{"compound": "Rh5Cu2", "space_group": "No. 71", "method": "r2SCAN meta-GGA", "volume [Å³/atom]": 13.2}
{"compound": "Mn3CoPt4", "space_group": "No. 12", "method": "DFT (PBEsol)", "remark": "not the ground state", "ρ_calc [g/cm3]": 15.15, "mean distance to the closest neighbouring atom [Å]": 2.619, "lattice constant a [Å]": 8.325, "b [Å]": 3.860, "length of lattice vector c [Å]": 7.764, "lattice parameter β (conventional cell) [degrees]": 118.1}
{"compound": "Ti2V4MoWGe4", "space_group": "No. 8", "method": "DFT (PBEsol)", "DOS near E_F (about ±0.4 eV) [states/eV per atom]": 0.694}
{"compound": "TiAuAg", "space_group": "No. 107", "method": "DFT (PBEsol)", "remark": "doubtful: the cell is unstable against strain in DFT", "elastic stiffness constant C11 [GPa]": 160.5, "elastic stiffness constant C12 [GPa]": 178.5, "elastic stiffness constant C13 [GPa]": 113.2, "elastic stiffness constant C33 [GPa]": 254.9, "elastic stiffness constant C44 [GPa]": 78.73}
{"compound": "FeAl2B2", "space_group": "No. 127", "method": "MGGAC", "total magnetic moment per atom [μB/atom]": 0.06}
{"compound": "RuPd3", "space_group": "Pm-3m", "method": "rSCAN", "remark": "doubtful: it includes the strain energy of another functional's geometry", "formation energy from the elements [eV atom⁻¹]": 0.22}
{"compound": "ordered Ta0.25Nb0.75Au2", "space_group": "No. 71", "method": "HISS", "DOS near E_F (about ±0.4 eV) [states/eV per atom]": 0.212}
{"compound": "Ba7Sb3N2", "space_group": "I4/mmm", "system": "at 4.5 GPa", "method": "PET-OMat-S (machine-learned potential)", "volume [Å³/atom]": 32.8}
{"compound": "C13H10N4O5", "space_group": "No. 5", "system": "+3% biaxial strain parallel to (010)", "method": "r2SCAN+D3(BJ)", "m_e* [m_e]": 4.20}
{"compound": "TiMoN", "space_group": "No. 109", "system": "uniaxial strain ∥ [110]: +1%", "method": "LAK", "DOS near E_F (about ±0.2 eV) [states/eV per atom]": 0.680}
{"compound": "wolframite InTaO4", "space_group": "P2/c", "system": "+2% biaxial strain in the (010) plane, other dimensions held", "method": "HSE06 hybrid DFT", "onset of the high-absorption region (α ≥ 10/μm) [eV]": 5.428, "reflectivity R(λ = 589 nm) [%]": 12.39, "n(589 nm)": 2.087, "absorption index k at 589 nm": 0.000, "n(193 nm)": 3.023, "absorption index k at 193 nm": 1.057}
{"compound": "GaAlAs2", "space_group": "C2/m", "system": "on the lattice of GaAlP2", "method": "DFT (PBEsol)", "computed VBM–CBM gap [eV]": 0.00}
{"compound": "Na2Sc2As2O", "space_group": "No. 139", "system": "uniaxial strain ∥ [001]: +3.6%", "method": "SevenNet-l3i5 (machine-learned potential)", "volume [Å³/atom]": 20.7}
{"compound": "Hf4VMoN4", "space_group": "No. 8", "method": "r2SCAN meta-GGA", "volume [Å³/atom]": 12.7}
{"compound": "La2MnIr3As4", "space_group": "No. 115", "method": "PBEsol+DMFT", "maximum long-time d-shell magnetic moment in the paramagnetic phase [μB]": 3.274, "largest instantaneous d-shell magnetic moment [μB]": 3.475}
{"compound": "FeMo", "space_group": "No. 129", "method": "r2SCAN meta-GGA", "remark": "not the ground state", "total magnetic moment per atom [μB/atom]": 1.23}
{"compound": "anatase TiO2", "system": "+1% biaxial strain parallel to (001)", "method": "PET-OMat-S (machine-learned potential)", "volume [Å³/atom]": 11.8, "experiment": "unstrained TiO2 (I41/amd): volume 11.35 Å³/atom (298 K, diffraction)"}
{"compound": "BaSrMg5Cu5", "space_group": "Pmmm", "method": "AM05", "DOS near E_F (about ±0.4 eV) [states/eV per atom]": 0.515}
{"compound": "MgZnSeTe", "space_group": "No. 25", "method": "HSE06 hybrid DFT", "computed minimum direct energy gap [eV]": 2.230}
{"compound": "YNbGe", "space_group": "I4/mmm", "method": "vdW-DF3-opt2", "computed VBM–CBM gap [eV]": 0.00}
{"compound": "Nb5Te4", "space_group": "No. 87", "system": "+1% biaxial strain parallel to (001)", "method": "r2SCAN meta-GGA", "DOS near E_F (about ±0.2 eV) [states/eV per atom]": 0.551, "elastic strain energy [meV atom⁻¹]": 2.072, "average in-plane stress (tensile positive) [GPa]": 1.652}
{"compound": "MnNi6Al", "space_group": "No. 123", "method": "DFT (PBEsol)", "volume [Å³/atom]": 10.8}
{"compound": "Rb2K2CdBi2", "space_group": "R-3m", "method": "SevenNet-l3i5 (machine-learned potential)", "incompressibility [GPa]": 9}
{"compound": "CuFe2Se4", "space_group": "No. 12", "method": "DFT (PBEsol)", "DOS near E_F (about ±0.2 eV) [states/eV per atom]": 0.612, "spin polarization near E_F [%]": 23.80, "maximum site-projected spin moment [μB]": 0.831}
{"compound": "Ti2Co3Mg2", "space_group": "No. 160", "method": "SevenNet-l3i5 (machine-learned potential)", "polycrystalline shear modulus in the Voigt-Reuss-Hill approximation [GPa]": 21.54, "polycrystalline Young's modulus (Hill) [GPa]": 60.27, "elastic stiffness constant C11 [GPa]": 142.7, "elastic stiffness constant C12 [GPa]": 75.09, "elastic stiffness constant C13 [GPa]": 72.40, "elastic stiffness constant C33 [GPa]": 170.5}
{"compound": "FeCo8", "space_group": "No. 139", "system": "uniaxial strain ∥ [100]: +1%", "method": "DFT (PBEsol)", "DOS near E_F (about ±0.2 eV) [states/eV per atom]": 1.054, "spin polarization near E_F [%]": -69.53, "maximum site-projected spin moment [μB]": 2.551, "elastic strain energy [meV atom⁻¹]": 0.866, "axial stress under uniaxial loading (tensile positive) [GPa]": 2.710}
{"compound": "CaMnRhP2", "space_group": "No. 119", "method": "MACE-MPA-0 (machine-learned potential)", "lowest optical phonon frequency at Γ (imaginary shown as negative) [1/cm]": 144.1}
{"compound": "bcc Sn", "system": "at a pressure of 3 GPa", "method": "r2SCAN meta-GGA", "DOS near E_F (about ±0.2 eV) [states/eV per atom]": 0.527, "avg. Fermi velocity v_F [10⁵ m/s]": 16.11}
{"compound": "GaB2As2Sb", "space_group": "No. 44", "method": "PET-OMat-S (machine-learned potential)", "elastic Debye temperature θ_D [K]": 372.7}
{"compound": "Hf2AuAs4", "space_group": "No. 115", "method": "PET-MAD-S 1.6 (machine-learned potential)", "elastic stiffness constant C44 [GPa]": 11.89, "Hill-averaged Poisson ratio": 0.392, "v_L (polycrystal) [km s⁻¹]": 3.756, "v_t (polycrystal) [km s⁻¹]": 1.583, "elastic Debye temperature θ_D [K]": 198.4}
{"compound": "Ni5Co2Sn", "space_group": "No. 139", "method": "HSE03", "remark": "doubtful", "volume [Å³/atom]": 12.0}
{"compound": "Co5PtCu", "space_group": "I4mm", "method": "r2SCAN meta-GGA", "formation energy from the elements [eV atom⁻¹]": 0.02}